Relaxed structures from a DFT study of Ta on Zr's site in ZrSiO4 (I41/amd)

They can include metastable forms and reference structures, such as a clean host or a free molecule. Learned potentials proposed many of the starting structures, and made any amorphous part.

A periodic cell (O64Si16TaZr15, charge -1), relaxed in DD-RSH-CAM with forces of up to 0.12 eV/Å left:
96
Lattice="6.6226 -6.6226 5.988 6.6226 6.6226 5.988 -6.6226 -6.6226 5.988" pbc="T T T"
O -1.211 -1.66 2.678
O 1.211 -1.659 2.677
Si 0 -1.66 3.75
Zr 3.312 1.653 3.752
O 3.295 -2.866 4.164
O 3.296 -0.452 4.165
O 0 -2.871 4.823
O 0 -0.449 4.824
Zr 0.001 -4.966 5.245
Si 3.289 -1.66 5.249
O -4.508 -4.979 5.663
O -2.096 -4.971 5.672
O 2.096 -4.971 5.674
O 4.509 -4.979 5.664
O 2.096 1.652 5.674
O 4.508 1.661 5.664
O 2.067 -1.659 6.313
O 4.458 -1.66 6.336
Si -3.307 -4.975 6.744
Si 3.307 -4.975 6.744
Ta 6.623 -1.661 6.743
Si 3.307 1.656 6.744
Zr 6.622 4.964 6.736
Zr 0.002 -1.659 6.753
O 0 -6.185 7.169
O 6.623 -6.215 7.175
O 0 -3.77 7.173
O 6.623 -3.825 7.152
O 6.623 0.506 7.151
O 6.623 2.896 7.175
O -3.311 -6.186 7.815
O 3.311 -6.186 7.815
O -3.302 -3.774 7.825
O 3.303 -3.774 7.825
O 3.303 0.454 7.824
O 3.311 2.867 7.816
Zr -3.318 -8.282 8.244
Zr 3.318 -8.282 8.241
Si 0 -4.979 8.249
Si 6.623 -4.993 8.239
Zr 3.328 -1.66 8.206
Si 6.622 1.674 8.239
O -1.209 -8.282 8.667
O 1.209 -8.282 8.667
O -1.21 -1.66 8.663
O 1.21 -1.659 8.663
O 5.419 -1.658 8.655
O 7.826 -1.658 8.654
O -1.211 -4.985 9.32
O 1.212 -4.985 9.32
O 5.416 -4.987 9.323
O 7.831 -4.987 9.322
O 5.416 1.668 9.323
O 7.83 1.668 9.323
Si 0 -8.282 9.746
Zr 3.312 -4.97 9.736
Si 0 -1.659 9.738
Si 6.623 -1.66 9.73
Zr 3.311 1.651 9.737
Zr 9.934 1.651 9.74
O 3.328 -9.488 10.152
O 3.327 -7.075 10.153
O 3.326 -2.87 10.155
O 9.919 -2.87 10.155
O 3.325 -0.448 10.156
O 9.92 -0.448 10.156
O 0.001 -9.486 10.82
O 0.001 -7.078 10.821
O 0 -2.869 10.813
O 6.622 -2.869 10.808
O 6.622 -0.451 10.809
O 0 -0.45 10.813
Si 3.334 -8.282 11.237
Zr 6.623 -4.976 11.231
Si 3.32 -1.659 11.227
Si 9.926 -1.659 11.226
Zr -0.001 -11.577 11.27
Zr -0.001 -4.987 11.268
O 2.114 -4.962 11.651
O 4.526 -4.97 11.661
O 2.165 -8.282 12.325
O 4.556 -8.282 12.302
O 2.111 -1.66 12.303
O 4.526 -1.659 12.308
O 8.719 -1.66 12.307
O 11.135 -1.66 12.302
Si 3.315 -4.966 12.732
Zr 6.624 -1.659 12.731
O 6.622 -6.17 13.16
O 6.622 -3.756 13.157
O 3.32 -6.168 13.812
O 3.312 -3.757 13.804
Zr 3.295 -8.282 14.197
Si 6.623 -4.963 14.238
O 5.412 -4.956 15.308
O 7.834 -4.956 15.308

A periodic cell (O64Si16TaZr15, charge -1, net moment 2 μB), relaxed in DD-RSH-CAM with forces of up to 0.14 eV/Å left:
96
Lattice="6.6226 -6.6226 5.988 6.6226 6.6226 5.988 -6.6226 -6.6226 5.988" pbc="T T T"
O -1.219 -1.659 2.682
O 1.198 -1.659 2.672
Zr 3.316 1.664 3.749
Si -0.009 -1.659 3.753
O 3.276 -2.867 4.162
O 3.279 -0.451 4.161
O -0.009 -2.876 4.814
O -0.008 -0.442 4.814
Zr -0.005 -4.975 5.244
Si 3.236 -1.659 5.239
O -4.512 -4.979 5.666
O -2.101 -4.966 5.669
O 2.099 -4.975 5.67
O 4.516 -4.954 5.669
O 4.517 1.634 5.67
O 2.1 1.655 5.67
O 2.024 -1.658 6.303
O 4.391 -1.66 6.35
Ta 6.503 -1.659 6.593
Si -3.309 -4.971 6.746
Si 3.309 -4.969 6.744
Si 3.31 1.649 6.744
Zr 6.623 4.964 6.749
Zr -0.027 -1.661 6.752
O 6.615 -3.781 7.129
O 6.617 0.463 7.129
O -0.001 -6.179 7.171
O 6.627 -6.188 7.175
O -0.003 -3.766 7.165
O 6.625 2.87 7.175
O -3.313 -6.185 7.814
O 3.314 -6.18 7.818
O -3.296 -3.775 7.832
O 3.299 -3.768 7.827
O 3.299 0.448 7.827
O 3.314 2.86 7.819
Zr -3.321 -8.282 8.235
Zr 3.312 -8.282 8.246
Si 0.001 -4.969 8.244
Si 6.622 -4.955 8.228
Zr 3.339 -1.66 8.235
Si 6.621 1.637 8.228
O -1.22 -8.285 8.642
O 1.207 -8.279 8.625
O 5.491 -1.663 8.633
O -1.191 -1.66 8.659
O 1.227 -1.66 8.675
O 8.023 -1.658 8.935
O -1.206 -4.972 9.319
O 1.215 -4.958 9.312
O 5.413 -4.967 9.311
O 7.827 -4.948 9.316
O 5.413 1.646 9.311
O 7.827 1.632 9.315
Si 0 -8.283 9.697
Zr 3.312 -4.975 9.741
Si 0.011 -1.659 9.74
Si 6.664 -1.66 9.746
Zr 9.937 1.641 9.737
Zr 3.312 1.656 9.742
O 3.288 -9.487 10.163
O 3.291 -7.077 10.163
O 3.336 -2.869 10.158
O 10.026 -2.889 10.196
O 3.333 -0.45 10.157
O 10.023 -0.43 10.196
O 0.013 -9.513 10.741
O 0.017 -7.053 10.742
O 0.002 -2.868 10.82
O 6.581 -2.868 10.839
O 0.002 -0.451 10.82
O 6.586 -0.45 10.838
Zr 0.002 -11.585 11.246
Zr 0.004 -4.981 11.245
Zr 6.619 -4.966 11.232
Si 3.318 -1.659 11.231
Si 9.963 -1.659 11.237
Si 3.287 -8.282 11.258
O 2.111 -4.962 11.653
O 4.522 -4.976 11.658
O 4.536 -8.283 12.286
O 2.104 -1.66 12.301
O 4.513 -1.657 12.317
O 8.735 -1.662 12.293
O 11.151 -1.658 12.34
O 2.123 -8.281 12.367
Si 3.314 -4.97 12.735
Zr 6.618 -1.659 12.713
O 6.617 -6.176 13.153
O 6.628 -3.763 13.16
O 3.327 -6.166 13.821
O 3.31 -3.756 13.802
Zr 3.286 -8.281 14.233
Si 6.624 -4.973 14.232
O 5.415 -4.966 15.306
O 7.838 -4.985 15.3

A periodic cell (O64Si16TaZr15, charge -1, net moment 2 μB), relaxed in HSE06:
96
Lattice="6.6226 -6.6226 5.988 6.6226 6.6226 5.988 -6.6226 -6.6226 5.988" pbc="T T T"
O -1.227 -1.66 2.684
O 1.207 -1.66 2.673
Zr 3.314 1.662 3.749
Si -0.009 -1.659 3.753
O 3.282 -2.875 4.163
O 3.282 -0.445 4.163
O -0.008 -2.884 4.815
O -0.008 -0.435 4.815
Zr -0.004 -4.977 5.241
Si 3.244 -1.659 5.242
O -4.52 -4.98 5.665
O -2.094 -4.964 5.669
O 2.092 -4.976 5.669
O 4.525 -4.95 5.67
O 4.524 1.631 5.67
O 2.092 1.657 5.669
O 2.023 -1.659 6.306
O 4.409 -1.66 6.352
Ta 6.514 -1.659 6.592
Si -3.309 -4.971 6.746
Si 3.309 -4.968 6.744
Si 3.309 1.649 6.744
Zr -0.027 -1.659 6.75
Zr 6.622 4.963 6.751
O 6.614 -3.76 7.129
O 6.615 0.441 7.129
O 0.002 -6.188 7.169
O 6.628 -6.189 7.176
O -0.004 -3.759 7.162
O 6.628 2.871 7.176
O -3.313 -6.192 7.815
O 3.313 -6.188 7.818
O -3.294 -3.767 7.832
O 3.296 -3.76 7.827
O 3.296 0.441 7.827
O 3.313 2.869 7.818
Zr -3.32 -8.282 8.238
Zr 3.31 -8.282 8.246
Si 0.002 -4.97 8.242
Si 6.621 -4.946 8.227
Zr 3.336 -1.66 8.234
Si 6.621 1.627 8.227
O -1.225 -8.282 8.648
O 1.214 -8.282 8.626
O 5.484 -1.659 8.62
O -1.197 -1.659 8.657
O 1.234 -1.66 8.675
O 8.026 -1.66 8.927
O -1.213 -4.977 9.318
O 1.222 -4.957 9.312
O 5.405 -4.962 9.309
O 7.835 -4.942 9.314
O 5.405 1.644 9.309
O 7.835 1.625 9.314
Si 0.003 -8.282 9.703
Zr 3.312 -4.975 9.74
Si 0.01 -1.66 9.741
Si 6.66 -1.66 9.738
Zr 9.937 1.642 9.738
Zr 3.312 1.656 9.741
O 3.282 -9.494 10.164
O 3.283 -7.07 10.164
O 3.336 -2.876 10.158
O 10.031 -2.898 10.196
O 3.335 -0.443 10.158
O 10.031 -0.421 10.195
O 0.025 -9.512 10.757
O 0.023 -7.051 10.757
O 0.001 -2.875 10.821
O 6.576 -2.875 10.833
O 0.001 -0.444 10.821
O 6.576 -0.443 10.832
Zr 0.001 -11.584 11.245
Zr 0.001 -4.979 11.244
Zr 6.619 -4.965 11.229
Si 3.318 -1.659 11.232
Si 9.962 -1.659 11.236
Si 3.275 -8.282 11.26
O 2.103 -4.962 11.653
O 4.529 -4.978 11.657
O 4.536 -8.282 12.285
O 2.095 -1.659 12.302
O 4.519 -1.659 12.322
O 8.725 -1.66 12.289
O 11.156 -1.659 12.341
O 2.104 -8.281 12.374
Si 3.314 -4.971 12.734
Zr 6.618 -1.659 12.711
O 6.618 -6.182 13.15
O 6.626 -3.754 13.156
O 3.329 -6.174 13.821
O 3.31 -3.749 13.803
Zr 3.293 -8.282 14.235
Si 6.624 -4.971 14.23
O 5.41 -4.963 15.306
O 7.844 -4.985 15.3

A periodic cell (O64Si16TaZr15, charge -1, net moment 2 μB), relaxed in DD-RSH-CAM with forces of up to 0.12 eV/Å left:
96
Lattice="6.6226 -6.6226 5.988 6.6226 6.6226 5.988 -6.6226 -6.6226 5.988" pbc="T T T"
O -1.213 -1.661 2.676
O 1.213 -1.661 2.676
Si 0 -1.659 3.744
Zr 3.315 1.651 3.753
O 3.299 -2.86 4.163
O 3.311 -0.45 4.175
O 0 -2.862 4.827
O 0 -0.452 4.822
Zr 0 -4.97 5.233
Si 3.315 -1.661 5.248
O -4.429 -4.974 5.648
O 4.429 -4.974 5.648
O -2.047 -4.974 5.688
O 2.047 -4.974 5.688
O 2.099 1.652 5.674
O 4.511 1.657 5.668
O 2.102 -1.661 6.32
O 4.51 -1.664 6.327
Si -3.271 -4.974 6.746
Si 3.271 -4.974 6.746
Zr 0 -1.663 6.746
Ta 6.623 -1.671 6.73
Si 3.308 1.653 6.749
Zr 6.623 4.984 6.722
O 0 -6.188 7.171
O 6.623 -6.2 7.216
O 0 -3.763 7.175
O 6.622 -3.741 7.219
O 6.624 0.443 7.17
O 6.623 2.862 7.167
O -3.293 -6.182 7.828
O 3.293 -6.182 7.828
O -3.287 -3.768 7.83
O 3.287 -3.769 7.83
O 3.309 0.44 7.816
O 3.312 2.868 7.815
Zr -3.316 -8.285 8.243
Zr 3.316 -8.285 8.243
Si 0 -4.976 8.244
Zr 3.316 -1.659 8.227
Si 6.623 1.648 8.241
Si 6.623 -4.965 8.251
O 5.43 -1.652 8.616
O 7.816 -1.653 8.616
O -1.206 -8.265 8.674
O 1.206 -8.265 8.674
O -1.209 -1.677 8.654
O 1.209 -1.677 8.654
O -1.21 -4.984 9.318
O 1.21 -4.984 9.318
O 5.413 -4.976 9.334
O 7.833 -4.975 9.334
O 5.412 1.656 9.315
O 7.834 1.656 9.316
Zr 3.308 -4.971 9.741
Si 0 -1.695 9.735
Si 6.623 -1.658 9.714
Si 0 -8.238 9.755
Zr 3.295 1.651 9.754
Zr 9.951 1.651 9.754
O 3.334 -0.462 10.149
O 9.911 -0.462 10.149
O 3.323 -9.483 10.151
O 3.312 -7.072 10.162
O 3.327 -2.87 10.158
O 9.919 -2.87 10.158
O -0.001 -7.034 10.841
O 0 -2.918 10.795
O 6.622 -2.865 10.789
O 0 -0.533 10.829
O 6.623 -0.457 10.796
O 0.001 -9.374 10.887
Zr 0 -11.586 11.248
Si 3.308 -8.283 11.236
Zr 6.623 -4.972 11.231
Si 3.32 -1.661 11.232
Si 9.926 -1.662 11.232
Zr 0 -4.968 11.26
O 2.112 -4.966 11.656
O 4.524 -4.971 11.663
O 2.113 -8.285 12.314
O 4.521 -8.283 12.308
O 2.115 -1.666 12.31
O 4.529 -1.658 12.309
O 8.716 -1.659 12.309
O 11.13 -1.666 12.31
Si 3.315 -4.969 12.737
Zr 6.623 -1.656 12.729
O 6.623 -6.179 13.142
O 6.623 -3.754 13.136
O 3.313 -6.183 13.804
O 3.311 -3.755 13.803
Zr 3.307 -8.282 14.215
Si 6.623 -4.965 14.219
O 5.394 -4.956 15.258
O 7.851 -4.957 15.258
